DFT results

With r²SCAN, we obtain for InAuI2 in #12 (+1% uniaxial strain along [100]) a V/N of 40.3 A^3/atom.

Calculations on Ta2WSnS8 in #156 with vdW-DF3-opt2 yield a V/N of 19.7 A^3/atom.

Experiment gives CdS (P63mc) a volume of 25.12 Å³/atom (diffraction). Calculations on hexagonal CdS with r²SCAN yield a V/N of 25.4 A^3/atom.

Experiment gives RuTe2 (Pa-3) at ambient pressure a volume of 21.75 Å³/atom (diffraction). With r²SCAN, we obtain for RuTe2 in Pa-3 (at 1 GPa) a V/N of 22.1 A^3/atom.

With HSE06+D3(BJ), we obtain for Ga3TeSe2 in #8 (+1% biaxial strain in the (001) plane) a V/N of 25.8 A^3/atom.

With r²SCAN, we obtain for In2Ga5As7 in #160 a V/N of 24.4 A^3/atom.

As measured, Nb3B4 (Immm) has a volume of 10.97 Å³/atom (diffraction). Calculations on Nb3B4 in Immm with PBEsol yield a V/N of 10.3 A^3/atom.

Calculations on InSbS3 in #36 (-1.2% uniaxial strain along [010]) with PET-OMat-S+D3(BJ) (machine-learned potential) yield a V/N of 23.2 A^3/atom.

With r²SCAN, we obtain for MgInAlO4 in #160 a V/N of 11.1 A^3/atom.

Calculations on Zn2SnSiN4 in #6 with PET-OMAD-S (machine-learned potential) yield a V/N of 12.0 A^3/atom.

With r²SCAN, we obtain for Ba2CoO3 in #71 a V/N of 16.8 A^3/atom.

Calculations on Fe2Al3Ga in #5 (-0.5% biaxial strain in the (001) plane) with r²SCAN yield a V/N of 12.5 A^3/atom.

Measurements on unstrained LaScO3 (Pnma) find a volume of 13.31 Å³/atom (diffraction). Calculations on orthorhombic LaScO3 (+1.2% uniaxial strain along [010]) with PBEsol yield a V/N of 13.1 A^3/atom.

As measured, unstrained Pt3Ag (Pm-3m) has a volume of 14.83 Å³/atom (diffraction). With EAM (force field), we obtain for L12 Pt3Ag (+2.4% biaxial strain in the (001) plane) a V/N of 15.3 A^3/atom.

With PET-OMat-S (machine-learned potential), we obtain for MgRhCuSn in F-43m a V/N of 16.1 A^3/atom.

Calculations on Sc6Os3RuAu2 in I4mm with r2SCAN+SOC yield a V/N of 17.2 A^3/atom.

Calculations on In2Bi2Se5 in #164 with HSE06+D3(BJ) yield a V/N of 25.7 A^3/atom.

Calculations on MoTiSiGe3 in #5 (-1.5% biaxial strain in the (010) plane) with r²SCAN yield a V/N of 14.8 A^3/atom.

Calculations on GaHBr in #71 with PBEsol yield a V/N of 25.1 A^3/atom.

Calculations on Li5InO4 in #12 with MACE-MPA-0 (machine-learned potential) yield a V/N of 11.1 A^3/atom.

Calculations on SrCaNI in #164 (-1% biaxial strain in the (0001) plane) with vdW-DF-cx yield a V/N of 23.8 A^3/atom.

As measured, Al (Fm-3m) has a volume of 16.41 Å³/atom (diffraction). With LDA, we obtain for hexagonal close-packed Al a V/N of 15.9 A^3/atom.

Calculations on SrAg2AlGe in #5 with r²SCAN yield a V/N of 21.7 A^3/atom.

Calculations on Cs2Li2Cd2Te3Se in #5 with optB88-vdW yield a V/N of 33.2 A^3/atom.

With PET-OMat-S (machine-learned potential), we obtain for TaV2W3C3 in #156 a V/N of 12.3 A^3/atom.

Calculations on MgNb2Rh3 in #123 with HSE06 yield a V/N of 15.2 A^3/atom.

Calculations on rock-salt MgSe with SCAN yield a V/N of 20.3 A^3/atom.

In the lab, unstrained MoP (P-6m2) shows a volume of 14.35 Å³/atom (diffraction). Calculations on WC-type MoP (-1.5% biaxial strain in the (11-20) plane) with LDA yield a V/N of 13.7 A^3/atom.

With MACE-MPA-0 (machine-learned potential), we obtain for Sc6AlN7 in Immm a V/N of 11.1 A^3/atom.

Calculations on CdN2 in #191 with r²SCAN yield a V/N of 17.7 A^3/atom.

Calculations on TiW2Al2 in #127 with HSE06 yield a V/N of 15.3 A^3/atom.

With HSE06, we obtain for Cu2HgSiSeTe3 in #8 (-3.6% uniaxial strain along [100]) a V/N of 26.4 A^3/atom.